DFT results

Q: What does DFT (PBEsol) give for Al1 Mg2 O4 [I4/mmm]?
A: The volume is 9.9 Å³/atom.

Q: What does hybrid DFT (HSE06) give for corundum-type diindium trioxide [R-3c] (-4.5% [1-100] uniaxial strain, lateral dimensions fixed)?
A: The computed lowest direct bandgap is 2.987 eV, the mh* (harmonic average over directions) is 1.271 m_0, the strain-induced change in total energy is 26.85 meV per atom and the uniaxial stress σ (positive in tension) is -15.02 GPa.
Experimentally, unstrained In2O3 (cubic, Ia-3) has a band gap of 2.8 eV.

Task: estimate the rev-vdW-DF2 result for Ag1 Ga1 P2 Se6 [P-31c] (-0.5% (0001) biaxial strain).
Answer: computed lowest direct bandgap 0.396 eV
As measured, unstrained Ag1 Ga1 P2 Se6 (α, orthorhombic, Pbca) has a band gap of 2.6 eV.

Task: estimate the PBEsol+DMFT result for Al1 As1 Ni1 Se1 [R3m].
Answer: maximum dynamically screened moment of a d shell in the paramagnetic state 0.251 μB, maximum equal-time d-shell moment 1.056 μB and effective mass enhancement 1.485

Task: estimate the WC result for As1 B2 Ga2 In2 Sb5 [Pmm2] (at 4.5 GPa).
Answer: electronic density of states near the Fermi level (within about 0.4 eV) 0.069 states/eV per atom

Task: estimate the DFT (r2SCAN) result for Al8 As3 P5 [Amm2] (Amm2 chemical order, 38% hetero-pairs).
Answer: volume 21.4 Å³/atom

Q: What does hybrid DFT (HSE06) give for Au1 Ca2 Co3 [R-3m]?
A: The computed electronic band gap is 0.00 eV.

Task: estimate the AM05 result for Cd2 Mg3 Se6 Zn1 [P3m1] (in the unit cell of Mg3Cd2ZnS6).
Answer: computed electronic band gap 1.44 eV

Task: estimate the MACE-MPA-0 (machine-learned potential) result for Al3 Si2 Y2 [C2/m] (-3.6% (100) biaxial strain).
Answer: volume 18.1 Å³/atom
When unstrained Al3 Si2 Y2 (C2/m) is measured, the volume is 19.11 Å³/atom (293 K, diffraction).

Task: estimate the DFT (PBEsol) result for B3 C1 Hf2 [Imm2].
Answer: electronic density of states near the Fermi level (within about 0.2 eV) 0.282 states/eV per atom

Q: What does DFT (r2SCAN) give for Ge1 Pr1 Ti1 [P4/nmm] (remark: doubtful)?
A: The net magnetic moment μ is 1.33 Bohr magnetons per atom.

Q: What does SevenNet-l3i5 (machine-learned potential) give for Au1 Co3 Hf4 [Pm] (remark: without LO-TO splitting)?
A: The highest phonon wavenumber at q = 0 (without LO–TO splitting) is 177 1/cm.

Q: What does HISS give for C6H4ClBi3 [P-1]?
A: The computed electronic band gap is 0.74 eV.

Q: What does RS-DDH give for Sr4ZnCdSi4O2S12 [P-4] (+1% uniaxial strain along [100])?
A: The computed lowest direct bandgap is 5.148 eV.

Task: estimate the hybrid DFT (HSE06) result for F4 H1 Na5 [C2/m] (+1% (010) biaxial strain).
Answer: lattice parameter along the a axis 11.06 Å, unit cell dimension b 3.284 Å, lattice parameter c 8.169 Å, crystal density 2.469 g/cc, mean NN distance 2.330 Å and smallest first-neighbour distance of sodium 2.319 Å

Task: estimate the r²SCAN+D3(BJ) result for KNaZnCdSbP [P3m1].
Answer: electron effective mass 0.09 m_0